DFT results

We ran HSE06 on Ta2AlC MAX phase in P63/mmc (+2.4% biaxial strain in the (10-10) plane) and found that its volume is 14.7 Å³/atom. We ran r2SCAN-L on InSb-IV in Cmcm, orthorhombic (+2.4% uniaxial strain along [001]) and found that its volume is 29.4 Å³/atom. Experimentally, unstrained InSb (F-43m) has a volume of 33.85 Å³/atom (diffraction).